| compound | space group | case | functional | remark | result | expt. |
|---|---|---|---|---|---|---|
| ReSeTe | P-3m1 | - | rVV10 | without LO-TO splitting | top zone-centre optical mode 232 cm⁻¹ | - |
| alpha-GeTe | - | - | AM05 | - | mean atomic volume 26.4 Å³ per atom | GeTe (Fm-3m): volume 27.16 Å³/atom (diffraction) |
| In₃GaN₄ | P3m1, No. 156 | +1.5% biaxial strain in the (0001) plane | PBEsol | - | mean atomic volume 14.7 Å³ per atom | - |
| HfVO₄ | I4₁md, No. 109 | - | SevenNet-l3i5 (machine-learned potential) | - | elastic stiffness constant C44 78.96 GPa; ν_H 0.308; longitudinal wave velocity of the polycrystalline aggregate 6.418 km s⁻¹; S-wave velocity of the polycrystalline material 3.380 km s⁻¹; Debye characteristic temperature from elastic data 497.5 K | - |
| Ti₃ZrSi₄ | Pmmm, No. 47 | +1.6% biaxial strain in the (010) plane, other dimensions held | PBEsol | - | density of states N(E) averaged over approximately E_F ± 0.2 eV 0.566 states/eV per atom; strain-induced change in total energy 8.053 meV atom⁻¹; ⟨σ_∥⟩ (tension positive) 5.186 GPa | - |
| InGaPAs | Pm | +3% biaxial strain in the (100) plane | r2SCAN | - | mean atomic volume 25.3 Å³ per atom | - |
| MgCu3O4 | P3m1 | - | MACE-MPA-0 (machine-learned potential) | - | G_VRH 21.21 GPa; isotropic Young's modulus in the Voigt–Reuss–Hill (VRH) scheme 60.25 GPa; elastic stiffness constant C11 166.4 GPa; elastic stiffness constant C12 129.1 GPa; elastic stiffness constant C13 99.39 GPa; elastic stiffness constant C33 154.1 GPa | - |
| Sn₃S₅Se | P3m1, No. 156 | - | SevenNet-l3i5+D3(BJ) (machine-learned potential) | - | B_0 35 GPa | - |